Simulation summary

According to r2SCAN, Ba2Y2LiAg3 (space group I4mm, no. 107) (-1.5% uniaxial deformation along [001], cell otherwise fixed) has a mean density of states in a window of roughly ±0.2 eV centred on EF of 0.863 states/eV per atom, a strain energy Es of 1.060 meV atom⁻¹ and a σ_uniaxial (tensile > 0) of -0.846 GPa. At the PET-OMat-S (machine-learned potential) level, ZrCoZnIn (space group F-43m, no. 216) shows an average volume per atom of 16.5 Å^3/atom. At the PBEsol level, BaSrTiSe4 (space group P21/m, no. 11) shows a harmonic average of the effective mass of holes over crystal directions of 0.866 m0, a Hill shear modulus of 9.54 GPa, an E_VRH of 26.02 GPa, a highest phonon frequency at q = 0 for the cell used in the calculation of 371.5 cm^-1, a Voigt-Reuss-Hill Poisson ratio ν_VRH of 0.364 and a longitudinal sound velocity vl (polycrystalline) of 3.045 km s⁻¹. At the rev-vdW-DF2+SOC level, La2Co2O3S2 (space group I4/mmm) (remark: not the ground state) shows a magnetization M of 0.62 μB/atom. At the PET-MAD-S 1.6 (machine-learned potential) level, HfTaCS (space group P-6m2, no. 187) shows an average volume per atom of 14.2 Å^3/atom. At the HSE03 level, LaZnGa2 (space group R-3m, no. 166) shows an average volume per atom of 22.0 Å^3/atom. According to HSE06, niobium monosulfide (space group Pm-3m, no. 221) has an average volume per atom of 18.3 Å^3/atom. Measurements on NbS (P-6m2) find a volume of 15.55 Å³/atom (diffraction). At the r2SCAN level, Cs2SeCl4Br2 (space group I4/mmm, no. 139) ((001)-plane biaxial strain: -3%) shows a total (electronic + ionic) dielectric constant of 6.9. According to PBEsol, RbLa2TlSe4 (space group P-6m2, no. 187) has a lowest optical-branch frequency at the BZ center (negative for an imaginary mode) of 32.48 cm^-1, an ε∞ (isotropic average) of 6.488, a directionally averaged long-wavelength refractive index of 2.547 and a refractive index difference ne − no of -0.209. At the PBEsol level, Li3PSe4 (space group Pmn21) shows a total (electronic + ionic) dielectric constant of 7.5. At the PET-MAD-S 1.6 (machine-learned potential) level, GaAlB3N5 (space group R3m, no. 160) (remark: without LO-TO splitting) shows a highest-frequency Γ mode without LO–TO splitting of 1255 cm^-1. According to r2SCAN, Pt4Pd3Si (space group I4/mmm, no. 139) (shear strain of +1.12% between the [110] and [001] directions) (remark: without LO-TO splitting) has a highest-frequency Γ mode without LO–TO splitting of 251 cm^-1. According to HSE06, AgMn2InTe4 (space group I-42m, no. 121) ((001)-plane biaxial strain: -0.75%) has a calculated energy band gap of 2.08 eV. According to HSE06, Pb4Cd2Se5Te (space group P-3m1, no. 164) ((0001)-plane biaxial strain: +1.5%, cell clamped out of plane) has a calculated energy band gap of 0.86 eV. At the HSE06 level, InGaB2P4 (space group Amm2, no. 38) (remark: doubtful) shows a calculated smallest valence-to-conduction band gap at the same k-point of 1.103 eV. According to PBEsol, Ba2Cu2CoO2S2 (space group I4/mmm) (at 3 GPa) has an average volume per atom of 15.8 Å^3/atom. According to PBEsol, SrCa3Ge4 (space group Cm, no. 8) (under uniaxial strain of -2% in the [100] direction) has a lowest optical-branch frequency at the BZ center (negative for an imaginary mode) of 91.37 cm^-1. According to AM05, ZrV2N (space group P4/nmm, no. 129) (remark: doubtful: it includes the strain energy of another functional's geometry) has a formation energy per atom of -1.01 eV/atom. At the PBEsol level, CuSnBi (space group P63mc) (at 2 GPa) shows a mean density of states in a window of roughly ±0.2 eV centred on EF of 0.417 states/eV per atom. According to vdW-DF-C09, Cu2GeSSe2 (space group Cmc21, no. 36) ((010)-plane biaxial strain: +1.2%) has a strain energy Es of 2.172 meV atom⁻¹ and an average in-plane normal stress (+ tensile, − compressive) of 1.334 GPa. According to HSE06, AlB4P5 (space group R3m, no. 160) (remark: doubtful) has a calculated smallest valence-to-conduction band gap at the same k-point of 2.027 eV. At the PBEsol level, magnesium cyanamide (space group P63/mmc, no. 194) (remark: without LO-TO splitting) shows a highest-frequency Γ mode without LO–TO splitting of 2279 cm^-1. At the r2SCAN level, Cd4S2SeTe (space group Amm2, no. 38) shows an average volume per atom of 28.5 Å^3/atom. At the PET-MAD-S 1.6 (machine-learned potential) level, Pd2InF8 (space group C2/m, no. 12) shows an average volume per atom of 13.6 Å^3/atom.